ordered Si₀.₅Ge₀.₅O₂ (No. 1) ((100)-plane biaxial strain: +1%, cell clamped out of plane) was studied in GGA-PBEsol, where its static dielectric constant κ equals 5.4.

Within GGA-PBEsol, Li₂SiN₂ (No. 139) is found to have a static dielectric constant κ of 6.6.

Within GGA-PBEsol, post-perovskite MgGeO₃ (under biaxial strain of +0.5% in the (100) plane) is found to have a static dielectric constant κ of 22.8. As measured, unstrained MgGeO3 (Pbca) has a static permittivity of 6.8 (polycrystal, microwave dielectric measurement).

TiSi₃C₄ (No. 25) was studied in GGA-PBEsol, where its static dielectric constant κ equals 15.0.

FrTlI₂ (No. 166) was studied in GGA-PBEsol, where its static dielectric constant κ equals 10.2.

K₂RbIrH₆ (No. 225) was studied in r²SCAN, where its static dielectric constant κ equals 7.8.

Within GGA-PBEsol, PbZn₃S₄ (No. 121) is found to have a static dielectric constant κ of 11.0.

MgLa₂GeO₆ (No. 148) was studied in r²SCAN, where its static dielectric constant κ equals 25.7.

CsNaLiTaS₄ (No. 82) (P = 2 GPa) was studied in r²SCAN, where its static dielectric constant κ equals 7.2.

Within GGA-PBEsol, Ca₃PbF₈ (No. 221) (under biaxial strain of +1.6% in the (001) plane) is found to have a static dielectric constant κ of 12.1.

Li₃PS₄ (No. 121) (in the unit cell of Li₃PSe₄) was studied in DFT-LDA, where its static dielectric constant κ equals 11.9.

Ba₂ZrTiO₆ (No. 225) was studied in r²SCAN (remark: doubtful: two programs disagree under PBEsol), where its static dielectric constant κ equals 126.3.